Compound; Symmetry; Case; expt.; Theory; Remark; Result
Ga2AlN3; Imm2; -1% uniaxial strain along [010]; -; DFT-PBEsol; -; volume 11.0 Å³ per atom
ScYN2; P4/mmm; -; -; WC; -; bulk modulus 179 GPa
Mg6AuAg; P4/mmm; -; -; EAM (force field); -; volume 20.8 Å³ per atom
GaSe; -; sheet; -; DFT (r2SCAN); -; electron affinity 3.58 eV
ordered Hf0.5Zr0.5O2; C2/m; (010) biaxial strain, ε = -1%; -; DFT-PBEsol; -; calculated smallest direct gap 3.519 eV
Sr3GeSe; P3m1; -; -; GLLB-SC; doubtful; mean electron effective mass 0.22 electron masses
Al5BN3P3; Cm; -; -; DFT-PBEsol; -; "density 2.809 g/cm³; mean distance to the nearest neighbour 1.948 Å; lattice constant a 12.45 Å; lattice constant b 3.369 Å; lattice constant c 8.244 Å; β of the conventional cell 106.4 °"
ZrMnCu2; P4mm; keeping the ZrTiCu2 lattice; -; DFT-PBEsol; -; "density of states within about 0.4 eV of the Fermi level 0.965 states/eV per atom; spin polarisation near the Fermi level -23.19 %; largest spin moment on one atom 3.532 μB"
PdRuSi; P-62m; (0001)-plane biaxial strain: +2%, cell clamped out of plane; -; DFT-PBEsol; -; "mean distance to the nearest neighbour 2.442 Å; shortest distance from Ru to its first shell of neighbours 2.390 Å; longest distance from Ru to its first shell of neighbours 2.465 Å"
WZ aluminum arsenide; -; (0001) biaxial strain, ε = +3%; unstrained AlAs (F-43m): volume = 22.67 Å³/atom (diffraction); GFN1-xTB (tight binding); -; volume 22.6 Å³ per atom
Li2AgBi; Fm-3m; keeping the Li2AgSn lattice; -; DFT-PBEsol; -; bulk modulus 67 GPa
TiGeO4; F-43m; keeping the SiGeO4 lattice; -; MS2; doubtful; hole mass (harmonic mean over directions) 2.362 m_e
HfSi2O6; C222; under uniaxial strain of -2% in the [010] direction; -; DFT-PBE; -; mean electron effective mass 0.57 electron masses
YInN2; P4/nmm; under uniaxial strain of +1.6% in the [110] direction; -; HSE06@PBE; -; calculated smallest direct gap 1.884 eV
Zn4SnSiO8; I-4; (110) biaxial strain, ε = -0.5%; -; DFT-PBE; -; calculated smallest direct gap 1.878 eV
V6Cu6B; Fd-3m; -; -; DFT-PBE; -; lattice constant a 10.91 Å
SrSnBr4; P4/nmm; at 1 GPa; -; PBE0@PBE; -; calculated smallest direct gap 4.403 eV
CuBiO2; P3m1; -; -; PBE+D3; -; lowest optical phonon at the zone centre (negative if imaginary) -174.1 cm⁻¹
ScGaO3; Pnma; -; -; PET-MAD-S 1.6 (machine-learned potential); -; volume 10.1 Å³ per atom
wurtzite aluminium phosphide; -; under uniaxial strain of -2% in the [1-100] direction; -; BLYP; -; lowest optical phonon at the zone centre (negative if imaginary) 112.8 cm⁻¹
B2 cesium iodide; -; -; bulk modulus = 12.2 GPa; r2SCAN+D3(BJ); -; bulk modulus 13 GPa
ordered Ga0.5Al0.5N; P3m1; (0001) biaxial strain, ε = -1%; -; DFT-PBE; doubtful: it includes the strain energy of another functional's geometry; energy relative to the unstrained cell 7.613 meV/atom
CdZnAl4O8; F-43m; under uniaxial strain of +4.5% in the [110] direction; -; DFT-PBE; -; "energy relative to the unstrained cell 12.90 meV/atom; uniaxial stress, positive in tension 8.941 GPa"
ZrSnSe4; -; 2D sheet; -; DFT-PBE; -; mean in-plane Young's modulus of the sheet 42.70 N/m